DFT results

PET-MAD-S 1.6 (machine-learned potential) predicts that PtGa in P213 has a formation energy of -0.7 eV/atom. In the lab, it shows a formation enthalpy of -115 kJ/mol (give or take 0.024, by direct synthesis calorimetry).

r2SCAN gives orthorhombic PtZrSi2 in Pmn21 (remark: doubtful: it includes the strain energy of another functional's geometry) a formation energy of -0.7 eV/atom.